formula, space group, case, method, remark, result, measured
hexagonal LaCl3, P63/m, -, PBEsol, -, calculated smallest valence-to-conduction band gap at the same k-point 4.053 eV, "optical gap 6.53 eV (10 K, luminescence excitation spectrum)"
fluorite-type ScH2, Fm-3m, -, LDA, without LO-TO splitting, top zone-centre optical mode 1231 cm^-1, -
orthorhombic VNbCN, "Pmm2, orthorhombic", -, PBE, -, volume 10.2 Å^3/atom, -
rhombohedral magnesium germanium nitride, "R3m, rhombohedral", -1.2% biaxial strain in the (0001) plane, PBEsol, -, bulk modulus B 150 GPa, -
B2 NiGa, Pm-3m, -, PBE, -, density of states N(E) averaged over approximately EF ± 0.2 eV 0.450 states/eV per atom; avg. Fermi velocity vF 7.063 10⁵ m/s; arithmetic mean of the Voigt and Reuss shear moduli 41.10 GPa; Young's modulus (Voigt–Reuss–Hill average) 113.1 GPa; C11 170.9 GPa; C12 141.8 GPa, -
cubic mercuric fluoride, -, -, PBEsol, -, volume 14.2 Å^3/atom, volume 14.17 Å³/atom (diffraction)
tetragonal HfVGe2, "P4/mmm, tetragonal", -, PBEsol, not the ground state, intraband plasma frequency ωp (E ∥ ab) 3.141 eV; c-axis Drude plasma frequency 3.664 eV; ρ × λ (directional average) 14.29 10⁻¹⁶ Ω m²; in-plane ρ0 × λ (⊥ c) 15.76 10⁻¹⁶ Ω m²; ρλ along the c-axis 12.04 10⁻¹⁶ Ω m²; Poisson's ratio (Voigt–Reuss–Hill average) 0.387, -
cubic boron arsenide, "F-43m, cubic", -, PET-MAD-S 1.6 (machine-learned potential), -, volume 13.7 Å^3/atom, volume 13.63 Å³/atom (diffraction)
CsCl-type cesium bromide, "Pm-3m, cubic", at 4 GPa, PET-OMAD-S (machine-learned potential), -, longitudinal sound velocity vl (polycrystalline) 3.247 km/s; transverse acoustic velocity vT in polycrystalline form 1.780 km/s; θD from elastic constants 185.7 K, "CsBr (CsCl structure, Pm-3m) at ambient pressure: longitudinal speed of sound 2.464 km/s (polycrystal, derived from elastic constants and density, VRH average), transverse speed of sound 1.393 km/s (polycrystal, derived from elastic constants and density, VRH average); CsBr (Pm-3m) at ambient pressure: Debye temperature 125 K"
bcc sodium, -, at 6 GPa, LDA, -, density of states N(E) averaged over approximately EF ± 0.2 eV 0.358 states/eV per atom; avg. Fermi velocity vF 11.78 10⁵ m/s; arithmetic mean of the Voigt and Reuss shear moduli 5.92 GPa; Young's modulus (Voigt–Reuss–Hill average) 16.63 GPa; C11 31.40 GPa; C12 27.83 GPa, "Na (bcc, Im-3m) at ambient pressure: shear modulus 2.52 GPa, Young's modulus 6.79 GPa, C11 7 GPa (single crystal, 298 K), C12 6.1 GPa (single crystal, 298 K)"
cubic Sc4SN3, "Pm-3m, cubic", -, LDA, -, volume 12.3 Å^3/atom, -
breithauptite (nickel antimonide), "P63/mmc, hexagonal", at 20 GPa, r2SCAN, -, density of states N(E) averaged over approximately EF ± 0.2 eV 0.346 states/eV per atom; avg. Fermi velocity vF 7.905 10⁵ m/s; direction-averaged Drude plasma frequency 6.961 eV; intraband plasma frequency ωp (E ∥ ab) 7.162 eV; c-axis Drude plasma frequency 6.541 eV; ρ × λ (directional average) 9.928 10⁻¹⁶ Ω m², -
tetragonal NbRuPtCu, "P4mm, tetragonal", -, r2SCAN, -, volume 14.7 Å^3/atom, -
trigonal HfTaN2, "P-3m1, trigonal", -, PBEsol, -, volume 11.2 Å^3/atom, -
B2 PdCu, Pm-3m, +3% biaxial strain in the (110) plane, PBEsol, -, e-ph coupling constant 0.139; electron mean free path (EMFP) at 300 K 23.84 nm, -
trigonal HfTi2C2N, "P-3m1, trigonal", -, r2SCAN, -, volume 10.7 Å^3/atom, -